Simulation summary

rock-salt TaC (Fm-3m) by r2SCAN+rVV10 => K_0 346 GPa; vs experiment: bulk modulus 344 GPa (room-temperature experiment of Brown et al. 1966)
tetragonal Zr2N (P42/mnm) by r2SCAN meta-GGA => K_0 184 GPa
rhombohedral La2MgNi16 (R3m) by r2SCAN meta-GGA => K_0 150 GPa
triclinic ordered NiGe0.125Si0.875 (P-1) by r2SCAN meta-GGA => K_0 176 GPa
B2 HfCo by r2SCAN meta-GGA => K_0 151 GPa
tetragonal In2GeSe (I-42d) by r2SCAN+rVV10 => K_0 51 GPa
hexagonal Cu3Sn (P63/mmc) by r2SCAN meta-GGA => K_0 124 GPa; vs experiment: Cu3Sn (Pmmn): bulk modulus 113.8 GPa (ultrasonic pulse-echo)
orthorhombic IrPd2 (Cmcm) by r2SCAN meta-GGA => K_0 240 GPa
monoclinic Sr3Si2As4 (C2/c) by r2SCAN+rVV10 => K_0 48 GPa
tetragonal NbMn2Ni9 (P4/mmm) by r2SCAN meta-GGA => K_0 199 GPa
TlLaF4 (P4/mmm) by r2SCAN meta-GGA => K_0 61 GPa
orthorhombic La2ZrO5 (Pnma) by DFT (PBEsol) => K_0 145 GPa